ordered Si₀.₅Ge₀.₅ (space group P6₃/mmc, #194) | GGA-PBEsol | N(E) within ~0.2 eV of EF: 0.368 states/eV per atom | mean Fermi speed: 11.28 10⁵ m/s
ordered PtS₀.₂₅Se₁.₂₅Te₀.₅ (space group P3m1, #156) | PBE+D3(BJ) | enthalpy of formation: -0.4 eV atom⁻¹
AlB₂As₃ (space group P-6m2, #187) | optB88-vdW | enthalpy of formation: 0.2 eV atom⁻¹
hexagonal GeSb4Te7 (space group P-3m1), +3% biaxial strain in the (0001) plane | rev-vdW-DF2 | strain energy per atom: 11.41 meV per atom | half-trace of the in-plane stress tensor (compression negative): 1.902 GPa
Sc3AlN4 (space group C2/m) | r²SCAN | bulk modulus: 220 GPa
AuAlTeSe (space group Pmm2, #25) | PBE+D3(BJ) | lowest Γ-point phonon frequency excluding acoustic modes (imaginary reported as negative): -90.53 1/cm
Ge2SiN4 (space group P21/m), +1.6% biaxial strain in the (001) plane | HSE06@PBE | calculated minimum direct band gap: 4.516 eV
Ti₃CuAl₂ (space group P2/m, #10), shear strain of +4.5% between the [001] and [010] directions | PET-OMat-S (machine-learned potential) | strain energy per atom: 5.365 meV per atom | shear component of the stress tensor: 2.458 GPa
3C-SiC (space group F-43m), -1.5% biaxial strain in the (110) plane | PET-OMat-S (machine-learned potential) | strain energy per atom: 8.121 meV per atom | half-trace of the in-plane stress tensor (compression negative): -8.514 GPa
HfS3, sheet | GGA-PBEsol | ionization potential (IP): 5.9 eV
LaCrGe₂ (space group Cmcm, #63), shear strain of +1.12% between the [100] and [001] directions | MACE-MPA-0 (machine-learned potential) | strain energy per atom: 0.038 meV per atom | shear component of the stress tensor: 0.051 GPa
Cu₂SnHfO₄ (space group Cm, #8) | r²SCAN+rVV10 | N(E) within ~0.2 eV of EF: 0.189 states/eV per atom
WNb₃S₈ (space group P-6m2, #187), +2% equibiaxial strain in (0001) | DFT-LDA (remark: doubtful) | N(E) within ~0.4 eV of EF: 0.529 states/eV per atom
ordered W₀.₂₅Mo₀.₇₅ (space group R-3m, #166), uniaxial strain ε = -1.2% along [1-100] | EAM (force field) | cell volume per atom: 16 Å3/atom
YScN₂ (space group P4/mmm, #123) | r²SCAN (remark: without LO-TO splitting) | maximum zone-center phonon frequency (no LO-TO splitting): 535 1/cm
Ca₅Ni₂VO₁₀ (space group I4/mmm, #139) | PBE+U | unit-cell parameter a: 5.145 angstrom | unit cell dimension c: 16.89 angstrom
HfSTe, atomically thin sheet, under an in-plane biaxial strain of +2.25% | GGA-PBE (remark: without LO-TO splitting) | maximum zone-center phonon frequency (no LO-TO splitting): 284 1/cm
1T-HfSe2 (space group P-3m1), +1% biaxial strain in the (0001) plane | PBE+rVV10L | lowest Γ-point phonon frequency excluding acoustic modes (imaginary reported as negative): 92.16 1/cm
Zr₃GeO₈ (space group Pmmm, #47) | r²SCAN+rVV10 | hole eff. mass (directional harmonic avg.): 2.110 m_e
Ba₂TiSnO₆ (space group P4/mmm, #123), at 12 GPa | PBE0 | calculated electronic band gap: 4.2 eV
PbZrO₃ (space group P4mm, #99), +0.75% equibiaxial strain in (001) | GGA-PBEsol | lowest Γ-point phonon frequency excluding acoustic modes (imaginary reported as negative): -61.98 1/cm
WZ InP | GW (G0W0 from PBE) | calculated electronic band gap: 1.1 eV; vs measured: InP (P63mc): band gap 1.42 eV (nanostructure, 300 K, photoluminescence)
HfPtSi₂ (space group Pmn2₁, #31), with the lattice vectors of TiPtSi₂ | GGA-PBEsol | N(E) within ~0.2 eV of EF: 0.290 states/eV per atom
β-HGaO2 (space group Pmn21) | GGA-PBE | cell volume per atom: 8 Å3/atom; vs measured: HGaO2 (Pnma): volume 8.21 Å³/atom (303 K, diffraction)
Ag4Cl3Br (space group P4/mmm) | PW91 (remark: doubtful: so small a gap may close between the k-points) | calculated electronic band gap: 0.1 eV
ordered In₀.₈Al₀.₂N (space group I4/mmm, #139) | GGA-PBEsol | cell volume per atom: 12 Å3/atom
ordered InGa₀.₅Al₀.₅O₃ (space group P-6m2, #187), uniaxial strain ε = +1.6% along [0001] | GGA-PBE | lowest Γ-point phonon frequency excluding acoustic modes (imaginary reported as negative): 84.23 1/cm | average ε∞: 4.317 | polarization-averaged long-wavelength refractive index: 2.078
PdTe2 (space group P-3m1), +2.4% biaxial strain in the (0001) plane | GGA-PBEsol | cell volume per atom: 24 Å3/atom; vs measured: unstrained PdTe2 (P-3m1): volume 23.90 Å³/atom (113 K, diffraction)
AgMg2GaSe4 (space group Pmn21), +3.6% biaxial strain in the (010) plane | GGA-PBEsol | hole eff. mass (directional harmonic avg.): 0.389 m_e | strain energy per atom: 14.55 meV per atom | half-trace of the in-plane stress tensor (compression negative): 2.598 GPa
NbWAsP₃ (space group Cm, #8), at 4 GPa | GGA-PBEsol | unit-cell parameter a: 8.741 angstrom | lattice parameter b: 3.189 angstrom | unit cell dimension c: 7.503 angstrom | density ρ: 8.100 g/cm^3 | nearest-neighbor distance averaged over all atoms: 2.423 angstrom | shortest W nearest-neighbour distance: 2.460 angstrom
Mn₃S₄ (space group Fd-3m, #227) | DFT-LDA (remark: not the ground state) | net magnetization: 1.3 μB per atom
PdLi3 (space group Pm-3m) | GGA-PBE (remark: without LO-TO splitting) | maximum zone-center phonon frequency (no LO-TO splitting): 439 1/cm